[PBE+D3] B1 BaS, biaxially strained by -0.5% in the (001) plane: volume = 32.6 Å³/atom [lab value: unstrained BaS (Fm-3m): volume = 32.58 Å³/atom (diffraction)]
[PET-OMAD-S (machine-learned potential)] MgS₂ [No. 205]: volume = 18.6 Å³/atom